Simulation summary

Q: What does rVV10 give for CAuClSe (space group Cmcm) (-0.5% biaxial strain in the (010) plane)?
A: The directionally averaged hole effective mass (harmonic mean) is 1.055 m₀, the strain energy is 0.085 meV/atom and the average in-plane normal stress (+ tensile, − compressive) is -0.097 GPa.

Q: What does PBEsol give for LiAlSiS4 (space group I-4, tetragonal) (remark: doubtful)?
A: The directionally averaged hole effective mass (harmonic mean) is 1.479 m₀.

Q: What does PBEsol give for AlGa4NP4 (space group P1, triclinic) (ε_biax = -2.4% in the (001) plane, all other strains zero)?
A: The directionally averaged hole effective mass (harmonic mean) is 0.364 m₀, the strain energy is 16.29 meV/atom and the average in-plane normal stress (+ tensile, − compressive) is -6.310 GPa.

Q: What does r2SCAN give for RaSrSTe (space group R3m, rhombohedral) (lattice fixed to that of BaSrSTe)?
A: The directionally averaged hole effective mass (harmonic mean) is 0.515 m₀, the GH is 23.87 GPa, the E_VRH is 60.89 GPa, the elastic tensor component C11 is 72.78 GPa and the elastic tensor component C12 is 26.33 GPa.

Q: What does rVV10 give for C11H12FAtN4O3 (space group P1, triclinic) (remark: doubtful: the cell isn't fully relaxed)?
A: The directionally averaged hole effective mass (harmonic mean) is 2.295 m₀.

Task: estimate the PBEsol result for Zn2GaPN4 (space group I-4, tetragonal).
Answer: directionally averaged hole effective mass (harmonic mean) 0.998 m₀, GH 105.1 GPa, E_VRH 267.3 GPa, elastic tensor component C11 287.6 GPa and elastic tensor component C12 140.7 GPa

Task: estimate the SCAN+rVV10 result for CsGeS3 (space group P-1).
Answer: directionally averaged hole effective mass (harmonic mean) 1.994 m₀

Task: estimate the PBEsol result for Cd3HgS3Se (space group Amm2, orthorhombic).
Answer: directionally averaged hole effective mass (harmonic mean) 0.161 m₀, GH 16.61 GPa, E_VRH 45.57 GPa, ν_VRH 0.372 and longitudinal sound velocity vl (polycrystalline) 3.756 km s⁻¹

Q: What does PBEsol give for LiCd2GaS4 (space group I-4, tetragonal) ((001) biaxial strain, ε = +3%)?
A: The directionally averaged hole effective mass (harmonic mean) is 0.466 m₀, the strain energy is 6.616 meV/atom and the average in-plane normal stress (+ tensile, − compressive) is 1.599 GPa.

Task: estimate the SCAN+rVV10 result for Cs2GeClBr3 (space group Immm, orthorhombic) ((001) biaxial strain, ε = -1%).
Answer: directionally averaged hole effective mass (harmonic mean) 0.154 m₀, strain energy 1.122 meV/atom and average in-plane normal stress (+ tensile, − compressive) -0.513 GPa

Q: What does r2SCAN give for BeAs2 (space group C2/c, monoclinic) (at a pressure of 8 GPa)?
A: The directionally averaged hole effective mass (harmonic mean) is 0.191 m₀.

Q: What does HSE06+D3(BJ) give for C4H10N2O4 (space group Pccn, orthorhombic) ((010) biaxial strain, ε = -1%) (remark: doubtful)?
A: The directionally averaged hole effective mass (harmonic mean) is 3.185 m₀.

Task: estimate the r2SCAN result for Zn3STe2 (space group Imm2).
Answer: directionally averaged hole effective mass (harmonic mean) 0.268 m₀

Q: What does MS-B86bl give for Cs4Mg2Cd2Sb3As (space group Fmm2, orthorhombic) (at a pressure of 1 GPa)?
A: The directionally averaged hole effective mass (harmonic mean) is 0.405 m₀.

Q: What does LDA give for C16H11IO (space group P1, triclinic)?
A: The directionally averaged hole effective mass (harmonic mean) is 2.201 m₀.

Task: estimate the r2SCAN result for iron disilicide (space group Cmce, orthorhombic) ((010) biaxial strain, ε = -3%).
Answer: directionally averaged hole effective mass (harmonic mean) 0.284 m₀, strain energy 30.91 meV/atom and average in-plane normal stress (+ tensile, − compressive) -14.34 GPa
As measured, unstrained FeSi2 (Cmce) has a hole mass of 0.9 m_e (multi-band fit to Udono's measured conductivity).

Q: What does optB88-vdW give for W2Mo2Se3Te5 (space group P3m1, trigonal) ((0001) biaxial strain, ε = -1.5%) (remark: doubtful)?
A: The directionally averaged hole effective mass (harmonic mean) is 0.742 m₀.

Task: estimate the r2SCAN result for Cd3GeO4 (space group P1).
Answer: directionally averaged hole effective mass (harmonic mean) 0.599 m₀ and median of the energy distribution of optical transitions 5.167 eV

Task: estimate the r2SCAN result for GdNbO4 (space group C2/c) (+2% uniaxial strain along [010]).
Answer: directionally averaged hole effective mass (harmonic mean) 1.660 m₀, largest on-site spin moment 6.934 μB, strain energy 2.746 meV/atom and uniaxial stress (tension positive) 3.420 GPa

Task: estimate the PBEsol result for Be2Cd3SSe4 (space group I-4m2, tetragonal) ((001) biaxial strain, ε = -1.5%).
Answer: directionally averaged hole effective mass (harmonic mean) 0.260 m₀, strain energy 2.446 meV/atom and average in-plane normal stress (+ tensile, − compressive) -1.081 GPa

Q: What does r2SCAN give for Li4Nb4SO7 (space group Cm, monoclinic)?
A: The directionally averaged hole effective mass (harmonic mean) is 0.728 m₀.

Task: estimate the PBEsol result for Cd2TeSO8 (space group P-4m2, tetragonal) (at a pressure of 0.5 GPa) (remark: doubtful: the cell may not be fully relaxed).
Answer: directionally averaged hole effective mass (harmonic mean) 5.279 m₀

Task: estimate the r2SCAN result for calcium stannate (space group R-3, rhombohedral) ((0001) biaxial strain, ε = -4.5%).
Answer: directionally averaged hole effective mass (harmonic mean) 2.363 m₀ and average in-plane normal stress (+ tensile, − compressive) -14.88 GPa

Task: estimate the r2SCAN result for BaMo2O4 (space group Imma, orthorhombic) (remark: doubtful).
Answer: directionally averaged hole effective mass (harmonic mean) 1.888 m₀